rSCAN predicts that monoclinic magnesium zinc oxide (Mg4ZnO5) [C2/m] has a computed widest gap near the Fermi level of 4.028 eV and a computed gap between filled and empty levels of 4.028 eV. PBEsol predicts that orthorhombic AlGa3P3As [Amm2] has a highest zone-centre vibration of the computed cell of 423.6 cm⁻¹ and an energy of mixing from Ga4P3As and Al4P3As in the Amm2 structure of -1.732 meV/atom. LDA predicts that orthorhombic lanthanum manganese gold silicide (La2Mn3AuSi4) [C222] has a density of states within about 0.4 eV of the Fermi level of 0.867 states/eV per atom, a spin polarisation near the Fermi level of -17.77 % and a largest spin moment on one atom of 2.493 μB. PBEsol predicts that tetragonal CsTlClI [P4mm] has a lattice constant a of 4.838 Å, a lattice constant c of 7.569 Å, a density of 4.684 g/cm³, a mean distance to the nearest neighbour of 3.182 Å and a shortest distance between two atoms of 2.916 Å. MACE-MPA-0 (machine-learned potential) predicts that a neutral vacant oxygen site (Va_O) (2-fold site) in tetragonal HfSnSiGeO8 [I-4m2] (24-atom supercell, referenced to the pure elements) has a defect formation energy of 5.24 eV. PBEsol predicts that neutral tin on the scandium site (Sn_Sc) in cubic Sc-Li-Sn compound ScLiSn [F-43m] (24-atom supercell, referenced to the pure elements) (remark: doubtful: it includes the strain energy of another functional's geometry) has a defect formation energy of 1.20 eV. HSE06@PBE predicts that a 2D form of orthorhombic SnGeSe2 [Pmc2_1] (2 ML) (remark: doubtful) has an ionization potential of 5.16 eV. PET-MAD-S 1.6 (machine-learned potential) gives trigonal Ga6AsP2Sb3 (10-10) [P31m] (t_film = 12.5 Å) a surface energy of 0.46 J/m². r²SCAN+D3(BJ) gives a 2D form of orthorhombic cadmium tin oxide (CdSn5O6) [Pmm2] (2 ML) (remark: doubtful) an ionization potential of 3.68 eV. LDA predicts that rhombohedral B2AsSb (11-20) [R3m] (t_film = 3.5 Å) has a mean distance to the nearest neighbour of 2.011 Å, a distance between the film's outermost nuclei of 2.331 Å and a shortest distance between two atoms of 1.946 Å. r²SCAN gives the (11-20) surface of NbSiC2 [P63mc] (4.8 Å film) a computed band gap of 0.00 eV. PBEsol predicts that N substituting for O (site 1 of 4) in KLaFeTaO6 [P4mm] (16.7% N) (remark: not the ground state) has a lattice constant a of 3.928 Å, a lattice constant c of 7.758 Å, a mean distance from the doped site to its 2 nearest neighbours of 2.000 Å and a change in volume per atom of -1.679 %. MACE-MPA-0 (machine-learned potential) predicts that a neutral P vacancy in B3N2P [P3m1] (24-atom cell, from the pure elements) has a defect formation energy of -0.16 eV. r²SCAN+rVV10 predicts that orthorhombic tungsten molybdenum silicide (W3Mo2Si10) [Fmmm] (remark: doubtful: it includes the strain energy of another functional's geometry) has an energy of formation of -0.40 eV per atom. In experiments on bulk Bi2Se3 (trigonal layered, R-3m), the band gap is 0.2 eV (optical measurement). r²SCAN gives the (010) facet of orthorhombic bismuth selenide (Bi2Se3) [Pnma] (t_film = 8.2 Å) a computed smallest direct gap of 1.587 eV. LDA gives hexagonal molybdenum phosphide (MoP) [P-6m2] (remark: doubtful: it includes the strain energy of another functional's geometry) an energy of formation of -0.73 eV per atom. HSE06 gives rhombohedral HgZnSeTe (11-20) [R3m] (t_film = 6.6 Å) an electron affinity of 3.95 eV. WC predicts that a phosphorus substitutional on silicon (P_Si) (next to 4 Ge) in orthorhombic Si2CGe [Pmm2] (12.5% P substitution) has a density of states within about 0.4 eV of the Fermi level of 0.205 states/eV per atom. PBE predicts that rhombohedral VWCN (11-20) [R3m] (t_film = 4.5 Å) (remark: doubtful: it includes the strain energy of another functional's geometry) has a surface energy of 2.40 J/m². PBE+D3(BJ) gives an antimony substitutional on tellurium (Sb_Te) in a sheet of gallium telluride (GaTe) (1/18 substitution) (remark: doubtful: it includes the strain energy of another functional's geometry) a substitution energy of 1.42 eV. r²SCAN predicts that a neutral vacant tin site (Va_Sn) in monoclinic SnSi3Ge4 [Cm] (32-atom supercell, referenced to the pure elements) (remark: doubtful: it includes the strain energy of another functional's geometry) has a defect formation energy of 2.63 eV. HSE06 gives a neutral vacant oxygen site (Va_O) (site 8 of 8) in monoclinic hafnium zirconium titanium oxide (HfZrTi2O8) [Pm] (supercell size: 24 atoms) a computed widest gap near the Fermi level of 3.598 eV and a computed gap between filled and empty levels of 1.127 eV. revPBE gives monoclinic Sr2CN2Cl2 (100) [C2/m] (t_film = 14.3 Å) (remark: doubtful) a computed smallest direct gap of 4.210 eV. PBE+D3(BJ) predicts that Hf2TeSe3 [P-3m1] has a density of states within about 0.4 eV of the Fermi level of 0.159 states/eV per atom.